With PBEsol, we obtain for B3AlP3As (Amm2, No. 38) an average volume per atom of 14.2 Å3/atom.

Calculations on Tl2PdCl3Br (Amm2, No. 38) with PBEsol yield an average volume per atom of 30.3 Å3/atom.

Calculations on antifluorite lithia (biaxially strained by -1.5% in the (110) plane) with WC yield an average volume per atom of 8.0 Å3/atom. As measured, unstrained Li2O (Fm-3m) has a volume of 8.18 Å³/atom (diffraction).

Calculations on Li2Ga (Cmcm, No. 63) (uniaxial [010] strain of +1%) with HSE06 yield an average volume per atom of 15.5 Å3/atom. As measured, unstrained Li2Ga (Cmcm) has a volume of 15.83 Å³/atom (diffraction).

With OFR2, we obtain for LuTi2Ga4 (I4/mmm, No. 139) an average volume per atom of 16.8 Å3/atom.

Calculations on Mn2AuGe (P4/mmm, No. 123) with r2SCAN yield an average volume per atom of 16.1 Å3/atom.

With MACE-MPA-0 (machine-learned potential), we obtain for Ti6Se5O (P-62m, No. 189) an average volume per atom of 16.2 Å3/atom.

With r2SCAN, we obtain for CaAl2Bi2 (R-3m, No. 166) an average volume per atom of 30.4 Å3/atom.

Calculations on La5YAu4Ga2 (I4mm, No. 107) with r2SCAN yield an average volume per atom of 26.2 Å3/atom.

Calculations on SrRhGe3 (I4mm) (at 5 GPa) with PBEsol yield an average volume per atom of 18.8 Å3/atom.

With WC, we obtain for Cs2CuAgPo2 (P-4m2, No. 115) an average volume per atom of 34.8 Å3/atom.

Calculations on Nb2O5 (niobia) (C2/m, No. 12) with MS-B86bl (remark: doubtful: it relaxed to a cell whose proportions differ from the given one's by over 8%) yield an average volume per atom of 18.3 Å3/atom. As measured, Nb2O5 (C2/m) has a volume of 14.64 Å³/atom (diffraction).